How well do first-principles methods describe Pb12Ta9O20F29 (I4/m)?

Volume
- calculated, r²SCAN: 14.59 Å³/atom
- lab: 14.68 Å³/atom (diffraction)